Nb3PTe3 (P63/m); r2SCAN meta-GGA; V/N 23.7 Å^3/atom
Hg2MoO4·H2O (P21); r2SCAN meta-GGA; V/N 15.6 Å^3/atom
BaIrSb (I41md); r2SCAN meta-GGA; V/N 28.6 Å^3/atom
Li2InAl (F-43m); GGA-PBE; V/N 18.0 Å^3/atom
CuIn4 (Im-3m); r2SCAN meta-GGA; V/N 24.2 Å^3/atom
SrPdPtH3 (I4mm); r2SCAN meta-GGA; V/N 11.9 Å^3/atom
3R-zirconium(II) chloride (R3m); vdW-DF-cx; V/N 21.3 Å^3/atom [experimental value: volume = 21.33 Å³/atom (diffraction)]
NaPb4CuTe5 (I-4); r2SCAN meta-GGA; V/N 32.4 Å^3/atom
lithium aluminum tetrafluoride (C2/c); r2SCAN+rVV10; V/N 11.5 Å^3/atom
Ca4Ga2As2S3 (R3m); r2SCAN meta-GGA; V/N 23.2 Å^3/atom
HgInAlTe4 (I-4); r2SCAN meta-GGA; V/N 34.4 Å^3/atom
CaHCl (P63/mmc); r2SCAN+rVV10; V/N 16.8 Å^3/atom [experimental value: CaHCl (P4/nmm): volume = 16.96 Å³/atom (diffraction)]
La2Cu2Cd (P4/mbm); GGA-PBEsol; V/N 23.1 Å^3/atom
Ra2CuAsF2 (R3m); GGA-PBEsol; V/N 23.4 Å^3/atom
KGe2N3 (Cmc21); HSE06 hybrid DFT; V/N 13.0 Å^3/atom
Mg2BC (P63/mmc); r2SCAN meta-GGA; V/N 11.6 Å^3/atom